Benchmark for K3BiO4 (P-1)

Volume
- calculated, PET-OMat-S (machine-learned potential): 20.02 Å³/atom
- calculated, r2SCAN+rVV10: 18.47 Å³/atom
- calculated, GGA-PBE: 19.94 Å³/atom
- calculated, GGA-PBEsol: 18.85 Å³/atom
- calculated, r²SCAN: 18.94 Å³/atom
- expt.: 18.71 Å³/atom (diffraction)